Computed values

In the lab, MoS2 (P63/mmc) shows a bulk modulus of 53.4 GPa (powder, energy-dispersive synchrotron XRD in a diamond anvil cell). MoS<sub>2</sub> (space group R-3m, rhombohedral) was studied in GFN1-xTB (tight binding) (remark: doubtful: it relaxed to a cell whose proportions differ from the given one's by over 8%), where its bulk elastic modulus equals 36 GPa.